compound & symmetry & functional & band strength A of the most intense infrared absorption with the HSE06 hybrid functional [km/mol per formula unit] & HSE06 total integrated infrared absorption intensity per unit volume [km/mol per Å³] & fraction of the total IR intensity in the strongest line (HSE06) [%] & ω$_{max}$(Γ) in HSE06 without LO-TO splitting [1/cm] & measured \\
\hline
Ag2NiGeO4 & P2/m & DFT-HSE06 & 1345 & 44.11 & 32 & 702 & - \\
NiWO$_4$ (nickel tungstate) & P2/c & DFT-HSE06 & 1429 & 97.12 & 23 & 915 & highest zone-centre phonon = 892 cm⁻¹ (monoclinic wolframite, single crystal, 300 K, polarized Raman scattering) \\
Cu2CoSiO5 & C2/m & DFT-HSE06 & 891 & 50.60 & 17 & 968 & - \\